Crystal, Symmetry, Case, Method, Remark, Result, lab value
Hg2Pb3S4Te, R3m, P = 2 GPa, DFT (LDA), -, density of states within about 0.2 eV of the Fermi level 0.122 states/eV per atom, -
BeAs2, P21/c, at 5 GPa, DFT (r2SCAN), -, computed smallest direct gap 1.051 eV, -
CuAl2-type FeGe2, -, "+3% strain along the [100] axis, no transverse cell relaxation", DFT-PBEsol, -, "spin polarisation near the Fermi level -17.69 %; largest spin moment on one atom 1.259 μB; energy relative to the unstrained cell 10.93 meV/atom; uniaxial stress, positive in tension 8.242 GPa", "unstrained FeGe2 (I4/mcm): ordered moment 1 μB (for Fe, 4.2 K, approximate)"
AlCoPt, Pnma, -, EAM (force field), without LO-TO splitting, top optical phonon 314 cm⁻¹, -
alpha-CaF2, -, +1.5% isotropic strain within the (110) plane, hybrid DFT (HSE06), -, volume 14 Å³ per atom, unstrained CaF2 (Fm-3m): volume 13.58 Å³/atom (diffraction)
HoMn2, Fd-3m, -, PBEsol+DMFT, -, largest lasting moment of a d shell in the paramagnet 1.119 μB; largest instantaneous moment of a d shell 2.360 μB; mass enhancement of the quasiparticles 2.332, -
NbPt, R-3m, -, DFT-PBEsol, -, transverse speed of sound in a polycrystal 2.433 km/s; elastic Debye temperature 322.5 K, -
Al2CoO8S, Cmmm, "ε_biax = +1.6% in the (001) plane, all other strains zero", r2SCAN-L, -, density of states within about 0.4 eV of the Fermi level 0.155 states/eV per atom; spin polarisation near the Fermi level -68.48 %; largest spin moment on one atom 0.672 μB, -
HfTaS2Se2, P-3m1, -, r2SCAN+rVV10, without LO-TO splitting, top optical phonon 338 cm⁻¹, -
Au6HfPd, C2/m, "ordering with C2/m symmetry, 83% of pairs unlike", DFT (r2SCAN), -, energy of formation -0.3 eV per atom, -
Cu2LaO4Sc, P-3m1, -, SCAN, -, volume 15 Å³ per atom, -
NbNiO3, R-3c, -, hybrid DFT (HSE06), -, largest spin moment on one atom 1.468 μB, -
C18H16N2S4, P-1, -, rVV10, doubtful, hole mass (harmonic mean over directions) 4.750 m_e, -
TaNb7, I4/mmm, -, DFT (r2SCAN), -, lowest optical phonon at the zone centre (negative if imaginary) 98.48 cm⁻¹, -
C12H4F4Cl2O2, P-1, P = 1 GPa, rVV10, -, volume 11 Å³ per atom, -
AgPdSr2, P21/m, -, MACE-MPA-0 (machine-learned potential), -, shear modulus (Hill average) 16.41 GPa; Young's modulus (Hill average) 41.88 GPa; Poisson's ratio (Hill average) 0.276; longitudinal speed of sound in a polycrystal 3.143 km/s; transverse speed of sound in a polycrystal 1.748 km/s; elastic Debye temperature 186.3 K, -